Ga4Sb3As [P-43m], +2% uniaxial deformation along [001]; DFT-PBEsol; cell volume per atom 27.3 Å3/atom
TaNb4N5 [C2/m], at 15 GPa; DFT-PBEsol; cell volume per atom 10.1 Å3/atom
KLaNbRuO6 [F-43m], -1.5% uniaxial deformation along [111]; SevenNet-l3i5 (machine-learned potential); cell volume per atom 13.0 Å3/atom
Fe3PtNi [P4mm]; DFT-PBEsol; cell volume per atom 12.0 Å3/atom
GeZr2O6 [C2]; MACE-MPA-0+D3(BJ) (machine-learned potential); cell volume per atom 17.1 Å3/atom
beta-NiZn [Pm-3m]; optB88-vdW; cell volume per atom 12.1 Å3/atom [experimental value: volume = 12.30 Å³/atom (diffraction)]
SnP [I4mm]; PBE+D3(BJ); cell volume per atom 22.2 Å3/atom
L12 Pt3Sn [Pm-3m], at 8 GPa; DFT-PBE; cell volume per atom 16.1 Å3/atom [experimental value: Pt3Sn (Pm-3m) at ambient pressure: volume = 16.00 Å³/atom (diffraction)]
NdCo2GaSn [P4/nmm]; DFT-PBE; cell volume per atom 18.4 Å3/atom
Mg5ZnS6 [Cmmm]; DFT-r2SCAN; cell volume per atom 17.3 Å3/atom
Sn2BiNbO6 [Pmm2]; r2SCAN+rVV10; cell volume per atom 16.1 Å3/atom
ZrTiO4 [I-4m2], +2% biaxial strain in the (001) plane; DFT-r2SCAN; cell volume per atom 13.1 Å3/atom
AuBr [P42/ncm], +1% uniaxial strain along [100]; PET-OMat-S+D3(BJ) (machine-learned potential); cell volume per atom 27.2 Å3/atom [experimental value: unstrained AuBr (P42/ncm): volume = 28.02 Å³/atom (diffraction)]
Pb2Si [Imm2], -0.75% uniaxial deformation along [100]; DFT-PBE; cell volume per atom 34.9 Å3/atom
CrV3O6 [R3m]; DFT-PBE; cell volume per atom 18.7 Å3/atom
MnFeNi2 [P4/mmm]; MEAM (force field); cell volume per atom 11.6 Å3/atom
zirconium(IV) oxide (ZrO2) [P4_2/nmc], ε_biax = +3.6% in the (001) plane; DFT-PBEsol; cell volume per atom 11.8 Å3/atom [experimental value: unstrained ZrO2 (P42/nmc): volume = 11.16 Å³/atom (diffraction)]
Ni2GeSi [Pmc21], -1.2% biaxial strain in the (001) plane; rev-vdW-DF2; cell volume per atom 12.9 Å3/atom
NiCoAl2 [P4/mmm]; DFT-PBE; cell volume per atom 11.9 Å3/atom
In4Ga3AlN8 [P-4], +2% biaxial strain in the (001) plane; DFT-PBEsol; cell volume per atom 13.3 Å3/atom
YTaBr7Cl [P1], ε_biax = +2.4% in the (100) plane; DFT (LDA); cell volume per atom 28.3 Å3/atom
wurtzite HgSe [P63mc]; Stillinger-Weber (force field); cell volume per atom 28.1 Å3/atom [experimental value: HgSe (F-43m): volume = 27.98 Å³/atom (diffraction)]
Hf2Zr2C3N [R-3m]; PET-MAD-S 1.6 (machine-learned potential); cell volume per atom 12.6 Å3/atom
rhombohedral elemental bismuth; PW91; cell volume per atom 37.0 Å3/atom [experimental value: volume = 35.38 Å³/atom (diffraction)]
Nb2VN3 [Immm], at 1.5 GPa; DFT-PBEsol; cell volume per atom 9.9 Å3/atom
Ba2NiMoSe6 [Fm-3m], at 6 GPa; DFT-PBEsol; cell volume per atom 22.2 Å3/atom
cadmium monoantimonide (CdSb) [P4/mmm]; DFT-r2SCAN; cell volume per atom 27.9 Å3/atom [experimental value: CdSb (Pbca): volume = 28.46 Å³/atom (diffraction)]
T2-V5B2Si, ε_biax = +2% in the (001) plane; DFT (LDA); cell volume per atom 11.0 Å3/atom [experimental value: unstrained V5B2Si (I4/mcm): volume = 11.38 Å³/atom (diffraction)]
AlBNAs [P-6m2]; revPBE+D3(BJ); cell volume per atom 14.4 Å3/atom
MgHgSe2 [R3m]; DFT (LDA); cell volume per atom 26.7 Å3/atom
B4 magnesium monoxide, ε_biax = +2% in the (10-10) plane; PET-OMAD-S (machine-learned potential); cell volume per atom 12.1 Å3/atom [experimental value: unstrained MgO (Fm-3m): volume = 9.33 Å³/atom (298 K, diffraction)]
rock-salt BaSe [Fm-3m]; DFT (LDA); cell volume per atom 34.6 Å3/atom [experimental value: volume = 35.94 Å³/atom (diffraction)]